| Crystal | Space group | System | Method | Remark | Result | observed |
|---|---|---|---|---|---|---|
| Zn2VAsO7 | C2/m | - | DFT (PBEsol) | - | calculated minimum direct energy gap 2.477 eV | - |
| BaPbHf2O6 | P4/mmm | under biaxial strain of -1.6% in the (001) plane | DFT (PBE) | - | effective mass of electrons 0.64 m₀ | - |
| CdSnO3 | C2/m | under biaxial strain of -2% in the (001) plane | r2SCAN meta-GGA | - | calculated E_gap 1.10 eV | unstrained CdSnO3 (Pnma): band gap = 3.0 eV (powder) |
| IrCoNiSi6 | I4mm | under biaxial strain of -3% in the (001) plane | r2SCAN meta-GGA | - | near-Fermi-level density of states (DOS, window half-width ≈ 0.2 eV) 0.257 states/eV per atom | - |
| GeSiN2O | Cm | -1.5% uniaxial strain along [100] | GLLB-SC | doubtful | hole conductivity effective mass (directional harmonic mean) 3.057 m₀ | - |
| cubic Laves phase ThRu2 | - | under biaxial strain of +1% in the (001) plane | SCAN | doubtful: the average over energy may be far from the value at the Fermi level itself, and can even change the other way | near-Fermi-level density of states (DOS, window half-width ≈ 0.2 eV) 1.121 states/eV per atom | - |
| ordered Ge0.2Si0.8C | Cm | - | GFN1-xTB (tight binding) | - | effective mass of electrons 0.41 m₀ | - |
| HfSSe | R3m | - | PBE+D3(BJ) | - | calculated E_gap 0.33 eV | - |
| MgZn2S3 | P3m1 | +3% (0001) biaxial strain, out-of-plane dimension fixed | DFT-LDA | - | energy relative to the unstrained structure 17.74 meV/atom; half-trace of the in-plane stress tensor (compression negative) 4.764 GPa | - |
| Mg2AsTe2 | P6_3/mmc | - | optB88-vdW | doubtful | near-Fermi-level density of states (DOS, window half-width ≈ 0.2 eV) 0.712 states/eV per atom | - |
| ordered In0.4Ga0.6N | R3m | +2% (0001) biaxial strain, out-of-plane dimension fixed | SevenNet-l3i5+D3(BJ) (machine-learned potential) | - | energy relative to the unstrained structure 11.68 meV/atom; half-trace of the in-plane stress tensor (compression negative) 6.810 GPa | - |
| TaMo2CN2 | Cm | - | PET-OMat-S (machine-learned potential) | - | G_H 217.3 GPa; Young's modulus (Voigt–Reuss–Hill average) 539.4 GPa | - |
| ordered HfSn0.25Ge0.25Si0.5O4 | P-4m2 | - | DFT (PBE) | - | calculated minimum direct energy gap 3.523 eV | - |
| InB5N4P2 | P3m1 | - | DFT-LDA | - | volume per atom 11.1 Å3/atom | - |
| 1T-TiSe2 | P-3m1 | at 2 GPa | PBE+D3(BJ) | - | volume per atom 19.7 Å3/atom | TiSe2 (P-3m1) at ambient pressure: volume = 21.60 Å³/atom (diffraction) |
| Fe3Co2 | Fmmm | under biaxial strain of +1% in the (100) plane | DFT (PBEsol) | - | near-Fermi-level density of states (DOS, window half-width ≈ 0.2 eV) 1.156 states/eV per atom; spin polarization around the Fermi energy -37.07 %; largest local magnetic moment (spin contribution) 2.412 μ_B; energy relative to the unstrained structure 1.342 meV/atom; half-trace of the in-plane stress tensor (compression negative) 2.229 GPa | - |
| NaCl-type ScSb | - | - | r2SCAN meta-GGA | - | ν_VRH 0.257; longitudinal sound velocity v_l (polycrystalline) 4.798 km/s; aggregate shear-wave velocity V_S 2.744 km/s; Θ_D (elastic) 308.6 K | - |
| EuMn2Fe2Ge2 | Pmn2_1 | - | PBE+U | - | ΔE_f -0.13 eV per atom | - |
| InNa7O4 | P2/m | - | DFT (PBE) | - | crystallographic density D_x 2.149 g/cc; mean NN distance 2.195 angstrom; unit-cell edge length a 5.604 angstrom; b-axis lattice constant 6.871 angstrom; cell length c 6.818 angstrom; lattice parameter β (conventional cell) 90.59 ° | - |
| Au5HBr4 | I4/mmm | - | PET-OMAD-S+D3(BJ) (machine-learned potential) | without LO-TO splitting | top zone-centre optical mode 226 cm^-1 | - |
| Hf2ZrSiSe8 | Cm | - | DFT-LDA | doubtful: it includes the strain energy of another functional's geometry | ΔE_f -0.87 eV per atom | - |
| KH2PO3Te | Cm | - | r2SCAN meta-GGA | - | volume per atom 16.5 Å3/atom | - |
| TiSiO4 | Cmmm | under biaxial strain of +0.5% in the (001) plane | HSE06 hybrid DFT | - | calculated minimum direct energy gap 2.662 eV | - |
| ZrSiC2 | P6_3mc | under biaxial strain of +2% in the (0001) plane | DFT (PBEsol) | - | lowest zone-centre optic mode frequency (negative when imaginary) 34.35 cm^-1 | - |
| Hf8C3N3 | C2/m | - | AM05 | - | near-Fermi-level density of states (DOS, window half-width ≈ 0.4 eV) 0.439 states/eV per atom | - |
| NaLi2F3 | Immm | - | DFT (PBEsol) | - | bulk elastic modulus 60 GPa | - |
| Ca6CoNiTi2O12 | R32 | - | DFT (PBE) | doubtful: it includes the strain energy of another functional's geometry | ΔE_f -2.76 eV per atom | - |
| DyZnPO | R-3m | - | MACE-MPA-0 (machine-learned potential) | - | ΔE_f -1.97 eV per atom | - |
| Ge | Cmcm | - | GFN1-xTB (tight binding) | - | G_H 25.87 GPa; Young's modulus (Voigt–Reuss–Hill average) 68.01 GPa; relative energy (diamond lattice taken as zero) 66.69 meV/atom | Ge (Fd-3m): shear modulus = 55.3 GPa, Young's modulus = 131.6 GPa (isotropic aggregate from single-crystal elastic data) |
| ZrN | P6_3/mmc | sheared by +2.25% between the [11-20] and [0001] axes | DFT-LDA | - | near-Fermi-level density of states (DOS, window half-width ≈ 0.2 eV) 0.272 states/eV per atom; energy relative to the unstrained structure 2.393 meV/atom; shear stress τ 3.010 GPa | - |
| ordered Sc0.25Ga0.5Al0.25N | P-42m | - | GW (G₀W₀@PBE) | - | calculated E_gap 3.67 eV | - |
| AlCu | R-3m | [0001] axis strained uniaxially by +1.2% | DFT (PBEsol) | - | unit-cell edge length a 2.741 angstrom; cell length c 12.36 angstrom; crystallographic density D_x 5.609 g/cc; mean NN distance 2.598 angstrom; distance from aluminum to the closest atom in its first coordination shell 2.598 angstrom; maximum distance from Al to its first-shell neighbors 2.741 angstrom | unstrained AlCu (η, C2/m): density = 5.31 g/cm³ |